compound; symmetry; system; method; remark; highest optical phonon frequency at Γ [cm-1]; experiment
K2AlTlTe4; I-42m; -; DFT-PBEsol; without LO-TO splitting; 287; -
Sm₂SbO₂; I4/mmm, No. 139; -; DFT-PBEsol; without LO-TO splitting; 474; -
TlRbO₂; R3m, No. 160; -; SOGGA; without LO-TO splitting; 414; -
Ta5Mo; P-3m1; -; DFT-r2SCAN; without LO-TO splitting; 202; -
PdIn; Pm-3m; -; DFT-PBEsol; without LO-TO splitting; 145; -
GaIn₃P₂Sb₂; R3m, No. 160; +2.4% equibiaxial strain in (0001); SevenNet-0 (machine-learned potential); without LO-TO splitting; 337; -
ThCa₂S₄; Cmmm, No. 65; -; DFT-r2SCAN; without LO-TO splitting; 287; -
Sn₂Cd₂LaBa; P3̄m1, No. 164; -; MACE-MPA-0 (machine-learned potential); without LO-TO splitting; 145; -
Gd₂N; R3̄m, No. 166; -; MACE-MPA-0 (machine-learned potential); without LO-TO splitting; 306; -
ZrIn₂MgN₄; I4̄2m, No. 121; -; DFT-r2SCAN; without LO-TO splitting; 690; -
Ni₂W; P6/mmm, No. 191; -; DFT-r2SCAN; without LO-TO splitting; 323; -
silver(III) oxide; Fdd2, No. 43; -3% biaxial strain parallel to (100), zero out-of-plane strain; DFT-HSE06; without LO-TO splitting; 641; -
HgLiBr₃; C2/m, No. 12; -; PET-OMat-S+D3(BJ) (machine-learned potential); without LO-TO splitting; 275; -
VZr₂HfN₄; Pmmm, No. 47; -; SevenNet-l3i5 (machine-learned potential); without LO-TO splitting; 531; -
scheelite-type lutetium orthovanadate; -; +1.5% [100]/[001] shear strain; DFT-PBEsol; without LO-TO splitting; 827; unstrained LuVO4 (I41/a): highest zone-centre phonon = 830 cm⁻¹ (Raman)
Al₃CuW₄; P3m1, No. 156; -; SevenNet-l3i5 (machine-learned potential); without LO-TO splitting; 388; -
CuAu-ordered copper aluminum diselenide; -; -; DFT-r2SCAN; without LO-TO splitting; 390; -
Mn7Pd; Im-3m; -; PET-OMat-S (machine-learned potential); without LO-TO splitting; 265; -
white tin (tin); -; uniaxial strain ε = +1% along [001]; GFN1-xTB (tight binding); without LO-TO splitting; 206; Sn (β-Sn, I41/amd): highest zone-centre phonon = 126.6 cm⁻¹ (Γ5 mode, zero-pressure value of fit to pressure data, Raman spectroscopy)
Ir₃Co₂Ti₃; P6̄2m, No. 189; uniaxial strain ε = -3.6% along [0001]; DFT-PBEsol; without LO-TO splitting; 278; -
Cu₃RbOSe; P3m1, No. 156; -; MACE-MPA-0 (machine-learned potential); without LO-TO splitting; 510; -
VGe2; I4/mmm; -; DFT-HSE06; without LO-TO splitting; 258; -
PbGe₄S₂Se₃; R3m, No. 160; -; DFT-PBEsol; without LO-TO splitting; 238; -
Zn₂AuY₃; P4/mmm, No. 123; -; HISS; without LO-TO splitting; 160; -
BiSrNa; F4̄3m, No. 216; -; PET-MAD-S 1.6 (machine-learned potential); without LO-TO splitting; 137; -
HfIn2Ga; I-4m2; -; DFT-r2SCAN; without LO-TO splitting; 176; -
AlTlMgSeTe₃; P1, No. 1; -; DFT-PBEsol; without LO-TO splitting; 336; -
CZTS; I4̄2m, No. 121; -; N12; without LO-TO splitting; 351; Cu2ZnSnS4 (I-4): highest zone-centre phonon = 352 cm⁻¹ (single crystal, polarised Raman scattering)
AgCaO₂; P4/mmm, No. 123; -; MACE-MPA-0 (machine-learned potential); without LO-TO splitting; 574; -
HgRb₂Br₃Cl; Cm, No. 8; with the lattice vectors of K₂HgBr₃Cl; DFT-r2SCAN; without LO-TO splitting; 255; -
Sn₂HfS₆; R3̄, No. 148; under an applied pressure of 0.5 GPa; r²SCAN+D3(BJ); without LO-TO splitting; 333; -
GaAlLi₂I₈; C2, No. 5; uniaxial strain ε = -0.75% along [001]; DFT-PBEsol; without LO-TO splitting; 338; -